Q: What does DD-RSH-CAM give for Cu2GeS3 [Cmc2_1, No. 36]?
A: The computed band gap is 1.8 eV.
In the lab, Cu2GeS3 (Cc) shows a band gap of 1.65 eV (powder, 295 K, quantum-efficiency edge).